Calculated properties

Formula	Symmetry	System	Functional	Remark	Result	experiment
Ag₂CdSiSeTe₃	Cm	-2.4% (100) biaxial strain	HSE	-	volume 29 Å^3/atom	-
Ta₂V₃Mo	R3̄m	-	HSE12s	-	electronic DOS in a window of about ±0.2 eV centered on the Fermi energy 0.270 states/eV per atom	-
KRbLaBiSe₄	P2/m	-	GGA-PBEsol	doubtful	average electron effective mass 0.29 m_0	-
Zr₂InAl	P4/mmm	+1% (100) biaxial strain	GGA-PBEsol	-	volume 20 Å^3/atom	-
Be₂Si₂BiSb₃	C2	-	HISS+SOC	-	average electron effective mass 0.35 m_0	-
Tl₂ZnGeS₄	I4̄2m	-	evGW0@PBEsol	-	calculated minimum direct energy gap 1.604 eV	-
Ir₄Cu₅Pd	P2/m	-	AM05	-	electronic DOS in a window of about ±0.4 eV centered on the Fermi energy 0.706 states/eV per atom	-
Rb₂K₂Au₄SeS₃	Imm2	-	GGA-PBEsol	-	polycrystalline longitudinal elastic wave velocity vl 2.031 km s⁻¹; transverse sound velocity vt of the polycrystalline aggregate 1.090 km s⁻¹; Debye temperature (elastic) 118.2 K	-
RuSn₂	I4/mcm	-0.8% (100) biaxial strain	GGA-PBEsol	-	lowest q = 0 optical phonon frequency ν_opt (minus sign if imaginary) 71.21 1/cm	-
B₄P₂NSb	P4̄m2	-	HISS	-	lowest q = 0 optical phonon frequency ν_opt (minus sign if imaginary) -199.0 1/cm	-
Rb₂InGaH₄	Amm2	lattice parameters set to K₂InGaH₄ values	r²SCAN	without LO-TO splitting	highest-frequency Γ mode without LO–TO splitting 1667 1/cm	-
Ga₃AlP₃N	R3m	-	PET-OMat-S (machine-learned potential)	-	volume 18 Å^3/atom	-
LaScF₆	Fm3̄m	-	SevenNet-l3i5 (machine-learned potential)	-	bulk modulus B0 90 GPa	-
SrCuGe₃	I4mm	lattice parameters set to SrPtGe₃ values	r2SCAN+rVV10	-	electronic DOS in a window of about ±0.2 eV centered on the Fermi energy 0.221 states/eV per atom	-
SrCu2O2	I41/amd	+1% uniaxial strain along [001]	HSE	-	calculated minimum direct energy gap 3.160 eV	unstrained SrCu2O2 (I41/amd): band gap = 3.3 eV
tantalum(V) oxide	Cmmm	sheared by +1.5% between the [001] and [100] axes	PBEsol+D3(BJ)-ATM	-	orientationally averaged electronic relative permittivity εr,∞ 5.400; static refractive index n(0) averaged over directions 2.324	unstrained Ta2O5 (phase not stated): electronic permittivity = 4.84 (refractive index squared), refractive index = 2.28 (at 400 nm)
Co₂Fe₃	C2/m	+2.4% (001) biaxial strain	r²SCAN	-	unit-cell edge length a 11.97 Å; b lattice parameter 4.103 Å; c-axis lattice parameter 2.435 Å; density 8.015 g cm⁻³; mean nearest-neighbour distance 2.435 Å; shortest center-to-vertex distance in the Fe coordination polyhedron 2.435 Å	-
MoFe₃Si₂	P4/mmm	+1.6% uniaxial deformation along [001]	MS-B86bl	-	electronic DOS in a window of about ±0.2 eV centered on the Fermi energy 0.444 states/eV per atom; strain-induced change in total energy 3.194 meV/atom; applied uniaxial stress (σ > 0 for tension) 5.684 GPa	-
Sb₂ScAlO₆	R3m	sheared by +2.25% between the [11̄00] and [0001] axes	GGA-PBEsol	-	static dielectric constant κ 15	-
PdCu₄In	F4̄3m	-	GGA-PBEsol	-	electronic DOS in a window of about ±0.2 eV centered on the Fermi energy 0.329 states/eV per atom; G_VRH 46.85 GPa; E_VRH 127.4 GPa; elastic stiffness coefficient c11 199.3 GPa; elastic stiffness coefficient c12 127.9 GPa; elastic stiffness coefficient c44 56.20 GPa	-
In3AlPSb3	P3m1	-	optB86b-vdW	doubtful: it includes the strain energy of another functional's geometry	heat of formation -0.1 eV atom⁻¹	-
InGa₃Sb₃As	Pmm2	+1.5% uniaxial deformation along [100], cell otherwise fixed	r²SCAN	-	lowest q = 0 optical phonon frequency ν_opt (minus sign if imaginary) 44.75 1/cm	-
ScCoIr₂B₂	Cccm	+2% (010) biaxial strain	HSE	doubtful: the differences between the cells may be largely numerical noise or rounding	electronic DOS in a window of about ±0.4 eV centered on the Fermi energy 0.250 states/eV per atom	-
Cu₂Tl₂STe₃	C2	-	mBEEF	doubtful: it includes the strain energy of another functional's geometry	heat of formation -0.2 eV atom⁻¹	-
wurtzite gallium(III) phosphide	P6₃mc	-1.5% (112̄0) biaxial strain	GGA-PBEsol	-	volume 20 Å^3/atom	unstrained GaP (F-43m): volume = 20.24 Å³/atom (diffraction)
AgInGa₄Te₃SSe₄	Cm	-	GGA-PBEsol	doubtful	directionally averaged hole effective mass (harmonic mean) 0.209 m_0	-
ScAu₂Sb	I4/mmm	-	GGA-PBEsol	-	electron-phonon resistivity at 300 K 22 micro-ohm cm	-
Cd₂ZnSeTe₂	Imm2	-	HSE	-	calculated bandgap energy 1.5 eV	-
Zr₂Pd₂LiAg	Amm2	-	MACE-MPA-0 (machine-learned potential)	without LO-TO splitting	highest-frequency Γ mode without LO–TO splitting 421 1/cm	-
Mg₄IrCu	I422	-	LDA+SOC	-	electronic DOS in a window of about ±0.4 eV centered on the Fermi energy 0.297 states/eV per atom	-
Hf₅TiS₆	P6̄2m	-	rev-vdW-DF2	doubtful: it includes the strain energy of another functional's geometry	heat of formation -1.7 eV atom⁻¹	-
tin(IV) sulfide	Fd3̄m	-	MACE-MPA-0 (machine-learned potential)	-	lowest q = 0 optical phonon frequency ν_opt (minus sign if imaginary) 57.89 1/cm	-